DFT results

ordered W<sub>0.5</sub>Mo<sub>0.5</sub>SSe in Pm, No. 6, two-dimensional crystal, N = 2 layers; PET-OMat-S+D3(BJ) (machine-learned potential); cleavage energy 0.59 J/m2
boron oxide in R-3c, No. 167, two-dimensional crystal, N = 4 layers; r²SCAN+rVV10; cleavage energy 0.35 J/m2
ordered Cd<sub>0.25</sub>Mg<sub>0.5</sub>Zn<sub>0.25</sub>O in Pm, No. 6; MACE-MPA-0 (machine-learned potential); transverse speed of sound in a polycrystal 2.685 km/s; elastic Debye temperature 379.4 K
Ta<sub>3</sub>Nb<sub>3</sub>Fe<sub>7</sub> in R3m, No. 160; r2SCAN (remark: doubtful); formation energy -0.05 eV/atom
anatase TiO2 in I41/amd, (110) surface, 6.7 Å film; HSE06; calculated smallest direct gap 3.776 eV [observed: bulk TiO2 (anatase, I41/amd): smallest direct gap 3.5 eV]
TiPtSi<sub>2</sub> in Pmn2<sub>1</sub>, No. 31; PBE; formation energy -0.61 eV/atom
ilmenite-type MgGeO3 in R-3, (0001) surface, 13.9 Å film; PBE; calculated smallest direct gap 3.739 eV [observed: bulk MgGeO3 (Pbca): optical gap 5.68 eV (polycrystal, 295 K, diffuse reflectance)]
CaAl2PbSi in P3m1, (11-20) surface, 4.3 Å film; LDA; ionization potential 4.48 eV
SnPb5S4Se2 in P2/m, neutral Se vacancy (site 1 of 2), 24-atom cell; PBEsol; calculated gap between filled and empty levels 0.000 eV
ThSbTe in P4/nmm, No. 129, Va<sub>Sb</sub>[0] defect, 24-atom supercell; PBEsol; density of states within about 0.4 eV of the Fermi level 0.534 states/eV per atom
Ti5SiN8 in I-4, neutral Ti vacancy (site 1 of 2), 28-atom cell; LAK; largest spin moment on one atom 0.496 μB
Y<sub>2</sub>Sc<sub>2</sub>Si<sub>2</sub>O<sub>9</sub>F in P1, No. 1, small pair separation; PBEsol; calculated widest gap near the Fermi level 2.318 eV; calculated gap between filled and empty levels 2.318 eV
Ga4AlPAs4 in P1, neutral As vacancy (site 1 of 4), 30-atom cell, from the pure elements; MACE-MPA-0 (machine-learned potential); formation energy 3.14 eV
magnesium oxide(001) surface in Fm-3m, No. 225, film thickness 10.5 Å; PW91; surface energy 0.89 J/m2 [observed: surface energy 1.2 J/m² (rock-salt, (001) face)]
Hf3ZrO8 in I-42m, neutral Zr interstitial, 24-atom cell, from the pure elements; PBEsol; formation energy 3.19 eV
ordered Ga<sub>0.8</sub>Al<sub>0.2</sub>As(100) surface in I-4, No. 82, film thickness 9.0 Å; PET-OMat-S+D3(BJ) (machine-learned potential); surface energy 1.06 J/m2
Hf2Zr2S4TeSe3 in P1; PBE (remark: doubtful: it includes the strain energy of another functional's geometry); formation energy -1.07 eV/atom
W3MoSi8 in Pmmm; PBE; lattice constant a 3.227 Å; lattice constant b 6.458 Å; lattice constant c 7.875 Å
Mo2CSi in P-6m2; PBE; density of states within about 0.4 eV of the Fermi level 0.479 states/eV per atom
ordered Mg<sub>0.5</sub>Cd<sub>0.5</sub>Se in I-42d, No. 122; MACE-MPA-0 (machine-learned potential); formation energy -0.94 eV/atom
tin carbide(10-10) surface in P6<sub>3</sub>mc, No. 186, hydrogen-terminated film, 9.2 Å thick; HSEsol; ionization potential 5.06 eV
SnSiGe2 in R3m; PBE+D3(BJ) (remark: doubtful: it includes the strain energy of another functional's geometry); formation energy 0.08 eV/atom
W<sub>2</sub>MoS<sub>3</sub>Se<sub>3</sub> in Cm, No. 8; PBE+D3(BJ); formation energy -0.78 eV/atom
Bi2Te2S in R3m, sheet, 3 layers; LDA; cleavage energy 0.47 J/m2
ordered Ge<sub>0.5</sub>Si<sub>0.5</sub>O<sub>2</sub>(010) surface in P2<sub>1</sub>/c, No. 14, film thickness 6.6 Å; HSE06@PBE; calculated smallest direct gap 4.633 eV
InGaPAs in Pmm2, S substituting for P, 1 in 8; PBE+D3(BJ); calculated gap between filled and empty levels 0.000 eV
ordered Ta<sub>0.5</sub>Nb<sub>0.5</sub>C in P-6m2, No. 187; r2SCAN; lattice constant a 3.697 Å; lattice constant c 4.430 Å; density 9.431 g/cm³; mean distance to the nearest neighbour 2.135 Å; shortest distance between two atoms 2.135 Å
BiSb<sub>3</sub>Te<sub>6</sub> in Pm, No. 6, two-dimensional crystal, N = 2 layers; HSEsol; calculated smallest direct gap 0.657 eV [observed: bulk BiSb3Te6 (alloy, R-3m): band gap 0.17 eV (FTIR absorption edge)]
C14 TaCo<sub>2</sub>(10-10) surface in P6<sub>3</sub>/mmc, No. 194, film thickness 8.1 Å; r2SCAN; calculated band gap 0.00 eV
ordered W<sub>0.5</sub>Mo<sub>0.5</sub>S<sub>0.5</sub>Se<sub>1.5</sub> in Cm, No. 8, Sb<sub>S</sub> defect (next to 1 Mo and 2 W), 1 in every 4 substituted; PET-OMat-S+D3(BJ) (machine-learned potential); substitution energy 2.14 eV
W<sub>2</sub>NbReS<sub>8</sub>, two-dimensional crystal; HSEsol; ionization potential 6.38 eV
Ir<sub>2</sub>ZnSi<sub>2</sub>(0001) surface in P-3m1, No. 164, film thickness 5.5 Å; rev-vdW-DF2 (remark: doubtful: it includes the strain energy of another functional's geometry); surface energy 1.42 J/m2